Calculated properties

## Mg4La2PtAg (space group Amm2)
PET-OMat-S (machine-learned potential) results
volume: 24.5 Å³/atom

## HfTi2O (space group Cmmm)
DFT-r2SCAN results
volume: 14.5 Å³/atom

## Sc4CS3 (space group Cmmm)
BLYP results
volume: 17.3 Å³/atom

## SnO (stannous oxide) (space group Pmn21)
SCAN+rVV10 results
volume: 18.7 Å³/atom
measured: SnO (P4/nmm): volume 17.46 Å³/atom (diffraction)

## Sc3CuO6 (space group P-1)
MACE-MPA-0+D3(BJ) (machine-learned potential) results
volume: 11.0 Å³/atom

## LaNiCu2 (space group P-1)
DFT-PBEsol results
volume: 16.5 Å³/atom

## TiV2MoSi2 (space group Pm)
DFT-r2SCAN results
volume: 13.9 Å³/atom

## GdLa2O3 (space group P-3m1)
DFT-PBEsol results
volume: 15.7 Å³/atom

## LaHfAs2 (space group R-3m)
DFT-PBEsol results
volume: 23.2 Å³/atom

## SnBr2 (stannous bromide) (space group P63/m)
PET-OMAD-S (machine-learned potential) results
volume: 30.6 Å³/atom

## Tl4InBr5 (space group I4/m)
DFT-r2SCAN results
volume: 37.2 Å³/atom

## LiCu2Si (space group Fm-3m)
DFT-r2SCAN results
volume: 11.6 Å³/atom
measured: volume 12.04 Å³/atom (diffraction)

## LiFeCl4 (space group I-4)
PET-OMat-S (machine-learned potential) results
remark: doubtful: it relaxed to a cell whose proportions differ from the given one's by over 8%
volume: 30.3 Å³/atom

## Ag2Al (space group C2/m)
EAM (force field) results
volume: 17.0 Å³/atom

## Ca2MgInO (space group P4/mmm)
DFT-r2SCAN results
volume: 20.8 Å³/atom

## Sc8Cd3Ag (space group C2/m)
DFT-r2SCAN results
volume: 22.8 Å³/atom

## BaCaZn (space group C2/m)
PET-MAD-S 1.6 (machine-learned potential) results
volume: 38.4 Å³/atom

## Fe8Au (space group C2/m)
MACE-MPA-0 (machine-learned potential) results
volume: 12.7 Å³/atom

## KTbS2 (space group R-3m)
DFT-PBEsol results
volume: 25.2 Å³/atom
measured: volume 25.94 Å³/atom (295 K, diffraction)

## Al4Ir2CoNi (space group C2/m)
DFT-PBEsol results
volume: 12.6 Å³/atom

## DyY2PdIn5 (space group Amm2)
MACE-MPA-0 (machine-learned potential) results
volume: 24.6 Å³/atom

## KIrF6 (potassium hexafluoroiridate(V)) (space group R-3m)
DFT-r2SCAN results
volume: 15.0 Å³/atom

## Sr2InAu3Sn4 (space group P-4m2)
PET-OMAD-S (machine-learned potential) results
volume: 25.2 Å³/atom

## WAs2 (tungsten diarsenide) (space group Cmc21)
DFT-r2SCAN results
volume: 17.1 Å³/atom

## Be2CdSe3 (space group Fdd2)
PET-OMAD-S+D3(BJ) (machine-learned potential) results
volume: 19.4 Å³/atom

## LaIr2Al2 (space group P4/nmm)
DFT-r2SCAN results
volume: 18.9 Å³/atom

## V2MoOs (space group Fm-3m)
SevenNet-l3i5 (machine-learned potential) results
volume: 14.1 Å³/atom

## Li2TeF6 (space group P-31m)
PET-MAD-S 1.6 (machine-learned potential) results
volume: 11.4 Å³/atom

## Ca2Ni3O8 (space group C2/m)
PET-OMat-S (machine-learned potential) results
volume: 11.3 Å³/atom

## ZrTiV4Ge4 (space group P4/m)
DFT-r2SCAN results
volume: 15.2 Å³/atom

## Ba3SiCl2 (space group Immm)
DFT-r2SCAN results
volume: 36.5 Å³/atom

## ZrTaAg (space group P4/nmm)
EAM (force field) results
volume: 19.5 Å³/atom